Calculated properties

Task: estimate the DFT-HSE06 result for ScAsO₃ (space group R3̄).
Answer: theoretical lowest direct bandgap 4.82 eV

Q: What does HSE06+D3 give for CuCdAuSiTe₄ (space group Pc)?
A: The theoretical lowest direct bandgap is 1.29 eV, the ρ is 6.78 g cm⁻³ and the E_hull (compound itself excluded from the hull) is 29 meV atom⁻¹.

Q: What does DFT-HSE06 give for Cu2ZnSiSe3S (space group Cm)?
A: The theoretical lowest direct bandgap is 1.78 eV, the bandgap calculated with spin–orbit coupling (SOC) is 1.75 eV, the ρ is 4.92 g cm⁻³ and the E_hull (compound itself excluded from the hull) is 10 meV atom⁻¹.

Task: estimate the DFT-HSE06 result for Ge₃Te₂Se (space group P3m1).
Answer: theoretical lowest direct bandgap 0.93 eV

Task: estimate the DFT-HSE06 result for TiNiGe half-Heusler.
Answer: theoretical lowest direct bandgap 1.85 eV

Task: estimate the DFT-HSE06 result for Ag2ZnO2 (space group P41212).
Answer: theoretical lowest direct bandgap 1.31 eV

Task: estimate the HSE06+D3 result for AgAlGe₂P₄ (space group I4̄2m).
Answer: theoretical lowest direct bandgap 0.94 eV, bandgap calculated with spin–orbit coupling (SOC) 0.83 eV, ρ 4.21 g cm⁻³ and E_hull (compound itself excluded from the hull) 75 meV atom⁻¹

Q: What does DFT-HSE06 give for defect chalcopyrite CdAl₂S₄?
A: The theoretical lowest direct bandgap is 4.07 eV.
Measurements on it find a band gap of 3.94 eV (single crystal, 85 K, transmittance and reflectance).

Task: estimate the DFT-HSE06 result for K₂CuVSe₂S₂ (space group Fdd2).
Answer: theoretical lowest direct bandgap 2.27 eV

Task: estimate the DFT-HSE06 result for InGaTeO₆ (space group P321).
Answer: theoretical lowest direct bandgap 3.64 eV and ρ 6.66 g cm⁻³

Task: estimate the DFT-HSE06 result for kesterite Cu2ZnGeS4 (space group I-4).
Answer: theoretical lowest direct bandgap 1.91 eV and bandgap calculated with spin–orbit coupling (SOC) 1.91 eV
Experimentally, it has a band gap of 2.25 eV (single crystal, spectroscopic ellipsometry at room temperature).

Task: estimate the DFT-HSE06 result for NaGaGeO4 (space group Pnma).
Answer: theoretical lowest direct bandgap 4.64 eV, bandgap calculated with spin–orbit coupling (SOC) 4.64 eV, ρ 5.27 g cm⁻³ and E_hull (compound itself excluded from the hull) 80 meV atom⁻¹

Q: What does DFT-HSE06 give for RaHfO₃ (space group Pm3̄m)?
A: The theoretical lowest direct bandgap is 5.25 eV.

Task: estimate the HSE06+D3 result for PF₃ (space group Cm).
Answer: theoretical lowest direct bandgap 7.51 eV, ρ 2.02 g cm⁻³ and E_hull (compound itself excluded from the hull) 29 meV atom⁻¹

Q: What does DFT-HSE06 give for ZnGaO(BO₃) (space group Pnma)?
A: The theoretical lowest direct bandgap is 4.64 eV and the bandgap calculated with spin–orbit coupling (SOC) is 4.64 eV.

Task: estimate the HSEsol result for BaScHfSbSe₆ (space group Pc).
Answer: theoretical lowest direct bandgap 1.79 eV, bandgap calculated with spin–orbit coupling (SOC) 1.61 eV, ρ 5.98 g cm⁻³ and E_hull (compound itself excluded from the hull) 81 meV atom⁻¹

Task: estimate the HSE06+D3 result for GaTeCl (space group Pnnm).
Answer: theoretical lowest direct bandgap 3.17 eV, ρ 4.64 g cm⁻³ and E_hull (compound itself excluded from the hull) -44 meV atom⁻¹
Experiment gives GaTeCl (phase not stated) a density of 4.17 g/cm³.

Q: What does DFT-HSE06 give for TlBiO2 (space group P2/c)?
A: The theoretical lowest direct bandgap is 2.01 eV.

Q: What does DFT-HSE06 give for Cu2Mg5Cd3I18 (space group P321)?
A: The theoretical lowest direct bandgap is 3.32 eV.

Task: estimate the r2SCAN+U result for ZnPt₃O₆ (space group Cmmm).
Answer: theoretical lowest direct bandgap 0.56 eV

Q: What does DFT-HSE06 give for Rb3HgO(PO4) (space group Cm)?
A: The theoretical lowest direct bandgap is 4.18 eV.

Task: estimate the HSEsol result for LiBiS₂ (space group Fd3̄m).
Answer: theoretical lowest direct bandgap 2.62 eV, ρ 5.59 g cm⁻³ and E_hull (compound itself excluded from the hull) -4 meV atom⁻¹

Q: What does HSE06+D3 give for CsAsS (space group C2/m)?
A: The theoretical lowest direct bandgap is 0.66 eV, the ρ is 3.98 g cm⁻³ and the E_hull (compound itself excluded from the hull) is 187 meV atom⁻¹.

Task: estimate the DFT-HSE06 result for GaAlS3 (space group Cc).
Answer: theoretical lowest direct bandgap 3.36 eV